Calculated properties

Compound & Space group & System & Theory & Volume [Å³ per atom] & measured \\
\hline
Ni₇Mo₆ & R3̄m, no. 166 & +1% uniaxial strain along [1-100] & EAM (force field) & 13.5 & - \\
Al₄Ga₃InSe₈ & P3m1, no. 156 & - & HSE06+D3 & 25.8 & - \\
Ru₂SrBaO₆ & P3m1, no. 156 & - & DFT-r2SCAN & 14.2 & - \\
Ni₂Pt₂Fe₃Mn₃ & P4mm, no. 99 & - & DFT-PBEsol & 12.2 & - \\
AuPtCa₂ & Amm2, no. 38 & +2.4% uniaxial strain along [100] & CHGNet 0.3.0 (machine-learned potential) & 24.7 & - \\
CoFeAs & F-43m & - & DFT-PBEsol & 12.8 & - \\
Nb₂Mg₄S₉ & P6₃/m, no. 176 & - & DFT-HSE06 & 20.5 & - \\
AuScSrSe₃ & P2₁/m, no. 11 & - & DFT-PBEsol & 23.2 & - \\
Ta4NbC5 & I4/m & - & DFT-r2SCAN & 11.1 & - \\
AsTe & Fm3̄m, no. 225 & - & vdW-DF3-opt2 & 25.9 & - \\
Sr2ErPt4Ga3 & P-4m2 & - & DFT-PBEsol & 20.6 & - \\
GaFe₂Ti & P4/mmm, no. 123 & - & DFT-PBEsol & 11.9 & GaFe2Ti (Fm-3m): volume 12.54 Å³/atom (diffraction) \\
antiperovskite Co₄N & - & - & vdW-DF2 & 11.1 & - \\
V₂NbTaC₃ & R3m, no. 160 & - & DFT-r2SCAN & 11.1 & - \\
SnPt₆Co & P4/mmm, no. 123 & +2% biaxial strain in the (001) plane & AM05 & 15.2 & - \\
NbSe2 & P63/mmc & - & GFN1-xTB (tight binding) & 17.4 & NbSe2 (P-6m2): volume 21.56 Å³/atom (diffraction) \\